Simulation summary

Within rVV10, C5H13Cl3N2Zn (P21) (at 2 GPa) is found to have a hole mass (harmonic mean over directions) of 2.828 m_e. Fr2Pd2Br3Cl3 (R-3m) was studied in PBEsol+SOC (remark: doubtful: a missing or small moment may come from starting with too little spin, or none), where its density of states within about 0.2 eV of the Fermi level equals 0.296 states/eV per atom. Within HSE06+BSE, Sr2AlNbO6 (Fm-3m) (-1.5% biaxial strain in the (001) plane) is found to have a binding energy of the lowest direct exciton of 0.633 eV and a refractive index at 589 nm with excitons of 2.183. Ti2PdNiSi4 (Pm) was studied in r2SCAN, where its volume equals 14.3 Å³ per atom. C<sub>2</sub>H<sub>8</sub>ClN<sub>5</sub>O (No. 2) (-4.5% uniaxial strain along [001], other dimensions held) was studied in r²SCAN+D3(BJ), where its mean distance to the nearest neighbour equals 1.137 Å, its shortest distance from N to its first shell of neighbours equals 1.015 Å and its longest distance from N to its first shell of neighbours equals 1.386 Å. Within HSE06, In<sub>2</sub>Se<sub>3</sub>S<sub>2</sub> (No. 8) is found to have a density of 4.695 g/cm³, a mean distance to the nearest neighbour of 2.524 Å, a lattice constant a of 10.41 Å, a lattice constant b of 6.917 Å, a lattice constant c of 7.372 Å and a β of the conventional cell of 135.0 °. Within HSE06, Ti<sub>4</sub>CdAg (No. 59) is found to have a volume of 17.8 Å³ per atom. PtNO<sub>2</sub>F<sub>6</sub> (No. 65) (at 8 GPa) was studied in TM, where its net magnetic moment equals 0.10 μB per atom. Within r²SCAN-L, La<sub>4</sub>Pd<sub>5</sub>In (No. 123) (remark: doubtful: it includes the strain energy of another functional's geometry) is found to have a formation energy of -0.69 eV per atom. Ca<sub>3</sub>Zn<sub>2</sub>CdS<sub>3</sub>Se<sub>3</sub> (No. 8) was studied in MACE-MPA-0 (machine-learned potential) (remark: without LO-TO splitting), where its highest zone-center phonon frequency equals 314 cm⁻¹. Within PBEsol+D3(BJ), CeIn<sub>2</sub> (No. 65) is found to have a theoretical band gap of 0.00 eV. Within HSE06, Ag5Cu3 (P2/m) (+0.8% biaxial strain in the (001) plane) is found to have a theoretical band gap of 0.00 eV. rubidium tellurate (No. 139) was studied in HSE06, where its mean electron effective mass equals 0.71 electron masses. LaGaB2O6 (R-3) (on the lattice of YGaB2O6) was studied in r2SCAN, where its bulk modulus equals 217 GPa. BaLiBi (No. 194) (+1.8% shear strain between [0001] and [1-100]) was studied in r2SCAN, where its hole mass (harmonic mean over directions) equals 0.205 m_e, its energy relative to the unstrained cell equals 0.832 meV/atom and its shear stress equals 0.440 GPa. Within rSCAN, rocksalt yttrium monosulfide (No. 225) is found to have a density of states within about 0.2 eV of the Fermi level of 0.443 states/eV per atom and a mean Fermi velocity of 8.933 10⁵ m/s. Within r²SCAN+D3(BJ), In<sub>2</sub>CAt<sub>2</sub> (No. 164) is found to have a formation energy of 0.24 eV per atom. Within rSCAN, InSc2Al4N7 (R3m) (remark: doubtful: it includes the strain energy of another functional's geometry) is found to have a formation energy of -1.41 eV per atom. Within PBEsol, paramontroseite VO2 (Pnma) (+1% uniaxial strain along [001]) is found to have a volume of 10.5 Å³ per atom. Measurements on unstrained VO2 (Pnma) find a volume of 11.21 Å³/atom (diffraction). ZrTa2SnSe8 (P2/m) (+1% uniaxial strain along [010]) was studied in r²SCAN+rVV10, where its volume equals 24.8 Å³ per atom. TiIrGe (No. 62) was studied in TM, where its formation energy equals -0.80 eV per atom. PbPtO₄ (I4₁md) was studied in PBEsol, where its theoretical band gap equals 0.16 eV. Within HSE06, PuSb (Pm-3m) is found to have a net magnetic moment of 2.97 μB per atom. As measured, PuSb (Fm-3m) has a saturation moment per atom of 0.34 μB (single crystal, 5 K, SQUID magnetization). Within HSE06+D3, C<sub>8</sub>H<sub>8</sub>OSe<sub>2</sub> (No. 2) is found to have a longest distance from C to its first shell of neighbours of 1.507 Å. Ca2ZrO4 (I4/mmm) was studied in GW (G0W0 from r²SCAN), where its theoretical band gap equals 5.13 eV. Ta<sub>2</sub>Nb<sub>2</sub>CN<sub>3</sub> (No. 8) (-3% uniaxial strain along [100], other dimensions held) was studied in PBEsol, where its density of states within about 0.2 eV of the Fermi level equals 0.300 states/eV per atom, its energy relative to the unstrained cell equals 20.64 meV/atom and its uniaxial stress, positive in tension equals -21.26 GPa. Within HSE06, InGa<sub>3</sub>Al<sub>3</sub>Sb<sub>7</sub> (No. 160) (remark: doubtful: it includes the strain energy of another functional's geometry) is found to have a formation energy of -0.25 eV per atom. MgHg5SeTe5 (P3m1) (-0.75% uniaxial strain along [1-100]) was studied in r2SCAN, where its lattice constant a equals 4.565 Å, its lattice constant c equals 22.46 Å, its density equals 7.103 g/cm³, its mean distance to the nearest neighbour equals 2.794 Å, its shortest distance from Mg to its first shell of neighbours equals 2.695 Å and its longest distance from Mg to its first shell of neighbours equals 2.812 Å. orthorhombic dinickel silicide (-0.75% biaxial strain in the (100) plane) was studied in PET-MAD-S 1.6 (machine-learned potential), where its volume equals 10.5 Å³ per atom. In experiments on unstrained Ni2Si (Pnma), the volume is 10.87 Å³/atom (diffraction). C<sub>3</sub>HClO<sub>3</sub> (No. 14) was studied in r²SCAN+D3(BJ), where its volume equals 13.1 Å³ per atom. La2Fe2SiGe3 (P1) was studied in HSE06, where its density of states within about 0.4 eV of the Fermi level equals 0.361 states/eV per atom. Within r2SCAN, β-UCdO<sub>4</sub> (+0.8% uniaxial strain along [001]) is found to have a theoretical smallest direct gap of 2.280 eV.